crystal	symmetry	system	functional	calculated bandgap energy [eV]	measured
ZrS3	P21/m	-	r2SCAN+D3(BJ)	1.45	band gap = 2.0 eV (roughly, at an unstated temperature)
wurtzite BeO	P63mc	+1% uniaxial strain along [11-20]	DD-r2SCANH	11.42	unstrained BeO (P63mc): band gap = 10.6 eV
MoP	Cmcm	keeping the CrP lattice	r2SCAN+rVV10	0.00	unstrained MoP (P-6m2): band gap = 0 eV (a metal, no gap)
zinc-blende ZnS	-	+1% biaxial strain parallel to (111), zero out-of-plane strain	ωB97X	7.87	unstrained ZnS (zincblende, F-43m): band gap = 3.68 eV (300 K)
ordered Sn0.25Si0.75O2	C2/m	-	DFT-HSE06	5.45	-
Ga2Al2P3Bi	P3m1	-	DFT-HSE06	0.00	-
ordered Ge0.25Si0.75	P-4m2	at 0.5 GPa	revPBE0	1.59	-
GaB2N2As	P3m1	keeping the GaB2N2P lattice	BEEF-vdW	0.00	-